Calculated properties

Q: What does PBEsol give for Cd2MgS3 (P3m1, #156)?
A: The B_0 is 60 GPa.

Task: estimate the PBE+D3(BJ) result for W2MoS4Se2 (P3m1) (+1% uniaxial strain along [0001]) (remark: doubtful).
Answer: m_e* 0.56 m_0

Q: What does PBEsol give for tetragonal O3SnTi (P4mm, #99)?
A: The static relative permittivity is 66.8.

Task: estimate the PET-OMat-S (machine-learned potential) result for CoH6V2Y (Amm2, #38).
Answer: volume 8.2 Å³/atom

Q: What does r2SCAN give for 8H-CSi (uniaxial [11-20] strain of +0.75%)?
A: The reciprocal of the direction-averaged inverse hole effective mass is 0.614 m_0.
In the lab, unstrained CSi (α, hexagonal, P63mc) shows a hole mass of 1 m_e.

Q: What does vdW-DF-C09 give for K2SnBr6 (P21/c) (-1.5% biaxial strain in the (001) plane, other dimensions held)?
A: The m_e* is 0.58 m_0.

Q: What does PET-OMat-S (machine-learned potential) give for NiRuSi4 (R-3m, #166)?
A: The G_H is 31.96 GPa, the aggregate Young's modulus Y (VRH) is 89.52 GPa, the stiffness matrix element C11 is 185.3 GPa, the stiffness matrix element C12 is 132.1 GPa, the stiffness matrix element C13 is 123.9 GPa and the stiffness matrix element C33 is 226.5 GPa.

Task: estimate the LDA result for BaO6SnSrTi (Pmm2, #25).
Answer: volume 12.6 Å³/atom

Q: What does WC give for Ge-II?
A: The electronic DOS in a window of about ±0.2 eV centered on the Fermi energy is 0.391 states/eV per atom and the Fermi velocity averaged over the Fermi surface is 13.49 10⁵ m/s.

Task: estimate the PBEsol result for hexagonal O3Y2 (P-3m1, #164) (+2% equibiaxial strain in (11-20)) (remark: without LO-TO splitting).
Answer: highest phonon wavenumber at q = 0 (without LO–TO splitting) 500 cm-1
When unstrained O3Y2 (Ia-3) is measured, the highest zone-centre phonon is 592 cm⁻¹ (powder, Raman).

Task: estimate the r2SCAN result for Hf3S4Se2 (P-3m1, #164).
Answer: reciprocal of the direction-averaged inverse hole effective mass 0.349 m_0

Task: estimate the PBE result for Hf3C2 (R3m).
Answer: ρ 12.34 g cm⁻³, mean NN distance 2.250 Å, length of lattice vector a 3.302 Å, length of lattice vector c 23.93 Å and mean first-shell distance ⟨R⟩ for the Hf site 2.296 Å

Task: estimate the MACE-MPA-0 (machine-learned potential) result for Ge2C (P3m1) (at 4 GPa).
Answer: volume 14.7 Å³/atom

Q: What does PBEsol give for CGe7 (P-43m, #215) (remark: without LO-TO splitting)?
A: The highest phonon wavenumber at q = 0 (without LO–TO splitting) is 504 cm-1.

Q: What does PBE give for InSrN (P42/mmc)?
A: The enthalpy of formation is -0.15 eV/atom.

Task: estimate the GFN1-xTB (tight binding) result for ordered GaAs0.875P0.125 (P3m1, #156) (-2.4% biaxial strain parallel to (0001), zero out-of-plane strain) (remark: without LO-TO splitting).
Answer: highest phonon wavenumber at q = 0 (without LO–TO splitting) 337 cm-1

Q: What does MS2 give for AuGeLu (P63mc, #186) (uniaxial [11-20] strain of +1.5%)?
A: The strain energy per atom is 1.490 meV/atom and the σ (uniaxial, tension positive) is 1.879 GPa.

Task: estimate the PET-OMat-S (machine-learned potential) result for Ta2SiN (P4/mmm) (remark: without LO-TO splitting).
Answer: highest phonon wavenumber at q = 0 (without LO–TO splitting) 491 cm-1

Task: estimate the PET-OMat-S (machine-learned potential) result for wurtzite HgTe (P63mc).
Answer: G_H 13.23 GPa, aggregate Young's modulus Y (VRH) 34.84 GPa, stiffness matrix element C11 50.64 GPa, stiffness matrix element C12 26.16 GPa, stiffness matrix element C13 18.07 GPa and stiffness matrix element C33 59.47 GPa
In experiments on HgTe (F-43m), the shear modulus is 14.7 GPa and the Young's modulus is 39.4 GPa (290 K, Hill average from single-crystal stiffnesses).

Task: estimate the PBEsol result for CN2Sr6Te (P4/mmm, #123) (same cell size and shape as Sr6CN2Se) (remark: doubtful: the gap is so narrow that the bands may be crossed or inverted).
Answer: computed lowest direct band-gap energy E_dir 0.099 eV

Q: What does PBEsol give for BaPbHf2O6 (Pmm2) (+0.8% uniaxial strain along [001])?
A: The lowest Γ-point phonon frequency excluding acoustic modes (imaginary reported as negative) is 36.24 cm-1, the average high-frequency dielectric constant is 5.315 and the zero-frequency electronic refractive index (directional average) is 2.305.

Task: estimate the PBEsol result for C2CrMo (P63/mmc, #194) (+1% equibiaxial strain in (0001)).
Answer: strain energy per atom 3.825 meV/atom and average in-plane normal stress (+ tensile, − compressive) 6.734 GPa

Task: estimate the rev-vdW-DF2 result for K2CuPCl6 (Fm-3m) (remark: without LO-TO splitting).
Answer: highest phonon wavenumber at q = 0 (without LO–TO splitting) 276 cm-1

Q: What does PET-MAD-S 1.6 (machine-learned potential) give for In2Se4Zn (Aem2, #39) (+2.4% equibiaxial strain in (001))?
A: The strain energy per atom is 4.580 meV/atom and the average in-plane normal stress (+ tensile, − compressive) is 1.077 GPa.

Q: What does r2SCAN give for ordered Sn0.25Ge0.75O2 (P2, #3) (+2% axial strain along [001] at fixed cross-section)?
A: The computed lowest direct band-gap energy E_dir is 2.054 eV.

Q: What does PBE+D3(BJ) give for BiI (Fm-3m)?
A: The volume is 36.5 Å³/atom.
As measured, BiI (C2/m) has a volume of 39.78 Å³/atom (diffraction).

Q: What does PET-OMat-S (machine-learned potential) give for CdSSnTe (R3m, #160)?
A: The enthalpy of formation is -0.35 eV/atom.

Task: estimate the PBEsol+D3 result for CuPt-ordered GaAlAs2 (R3m).
Answer: lowest Γ-point phonon frequency excluding acoustic modes (imaginary reported as negative) 61.25 cm-1

Task: estimate the MACE-MPA-0 (machine-learned potential) result for Ge2LaRu2 (I4/mmm, #139) (-2% equibiaxial strain in (110)).
Answer: lowest Γ-point phonon frequency excluding acoustic modes (imaginary reported as negative) 77.82 cm-1

Task: estimate the PET-OMAD-S (machine-learned potential) result for TiW (Cmmm) (+2% biaxial strain in the (010) plane).
Answer: strain energy per atom 7.355 meV/atom and average in-plane normal stress (+ tensile, − compressive) 3.625 GPa

Q: What does PBEsol give for LuO3Sc (P3m1, #156)?
A: The computed lowest direct band-gap energy E_dir is 3.845 eV.

Task: estimate the PET-OMat-S (machine-learned potential) result for Al2CoO4 spinel (+3.6% equibiaxial strain in (001)) (remark: without LO-TO splitting).
Answer: highest phonon wavenumber at q = 0 (without LO–TO splitting) 713 cm-1
Measurements on unstrained Al2CoO4 (Fd-3m) find a highest zone-centre phonon of 751 cm⁻¹ (powder, Raman).